{"compound": "hexagonal ordered Na0.75Li0.25S", "space_group": "P-6m2", "system": "-2% [0001] uniaxial strain", "method": "GGA-PBEsol", "calculated band gap E_g [eV]": 1.19}
{"compound": "rhombohedral CaPbF4", "space_group": "R-3m", "system": "ε_biax = -1% in the (0001) plane", "method": "WC", "strain energy [meV per atom]": 0.985, "mean in-plane stress σ_∥ (positive = tensile) [GPa]": -1.129}
{"compound": "trigonal MoVS2Se2", "space_group": "P3m1", "system": "(0001) in-plane biaxial strain of +3%, no out-of-plane cell relaxation", "method": "PBE+D3(BJ)", "average nearest-neighbor distance [angstrom]": 2.441, "shortest center-to-vertex distance in the S coordination polyhedron [angstrom]": 2.368, "longest S bond length in the first coordination shell [angstrom]": 2.426}
{"compound": "trigonal AlB3N2As2", "space_group": "P3m1", "method": "rev-vdW-DF2", "E_form [eV atom⁻¹]": -0.13}
{"compound": "trigonal TaSiC2", "space_group": "P3m1", "system": "ordering with P3m1 symmetry, 12% of pairs unlike", "method": "RPBE", "electronic density of states near the Fermi level (within about 0.4 eV) [states/eV per atom]": 0.216}
{"compound": "hexagonal LaNiLi", "space_group": "P-62m", "system": "-2.4% [0001] uniaxial strain", "method": "GGA-PBE", "cell parameter a [angstrom]": 7.359, "unit cell dimension c [angstrom]": 3.967, "calculated density [g/cm3]": 5.477, "average nearest-neighbor distance [angstrom]": 2.795, "shortest center-to-vertex distance in the La coordination polyhedron [angstrom]": 2.979, "longest La bond length in the first coordination shell [angstrom]": 3.321}
{"compound": "2H-tin(IV) sulfide", "system": "ε_biax = -1.6% in the (0001) plane", "method": "PBE+D3(BJ)", "cell parameter a [angstrom]": 3.609, "unit cell dimension c [angstrom]": 5.877, "calculated density [g/cm3]": 4.581, "average nearest-neighbor distance [angstrom]": 2.566, "shortest center-to-vertex distance in the S coordination polyhedron [angstrom]": 2.566, "longest S bond length in the first coordination shell [angstrom]": 2.566, "experiment": "unstrained SnS2 (CdI2 type, P-3m1): a = 3.646, c = 5.88 Å; unstrained SnS2 (berndtite, P-3m1): density 4.5 g/cm³ (synthetic)"}
{"compound": "rhombohedral RuNiSi4", "space_group": "R-3m", "system": "under 6 GPa pressure", "method": "GGA-PBEsol", "electronic density of states near the Fermi level (within about 0.2 eV) [states/eV per atom]": 0.335}
{"compound": "trigonal Mo2SSeTe2", "space_group": "P3m1", "method": "MS2", "remark": "doubtful: the gap is so narrow that the bands may be crossed or inverted", "calculated band gap E_g [eV]": 0.07}
{"compound": "triclinic TaNb2WO8", "space_group": "P-1", "method": "r²SCAN", "longest O bond length in the first coordination shell [angstrom]": 2.106}
{"compound": "trigonal ZrSiC2", "space_group": "P3m1", "method": "PET-OMat-S (machine-learned potential)", "E_form [eV atom⁻¹]": -0.02}
{"compound": "cubic strontium titanium oxide", "space_group": "Pm-3m", "system": "ε_biax = +2.4% in the (110) plane", "method": "RPBE", "volume [Å3/atom]": 12.9, "experiment": "unstrained SrTiO3 (Pm-3m): volume 11.85 Å³/atom (diffraction)"}
{"compound": "monoclinic CsH2SbO4", "space_group": "P21", "method": "GGA-PBE", "electron effective mass m* [m_e]": 0.63}
{"compound": "monoclinic PbSnBr4", "space_group": "C2/m", "system": "fixed PbSnCl4 cell", "method": "r²SCAN+rVV10", "calculated band gap E_g [eV]": 2.21}
{"compound": "orthorhombic TaNb2P3", "space_group": "Fdd2", "method": "BLYP", "volume [Å3/atom]": 16.8}
{"compound": "TiYTa2O8", "space_group": "C2", "method": "GGA-PBEsol", "bulk modulus B_0 [GPa]": 175}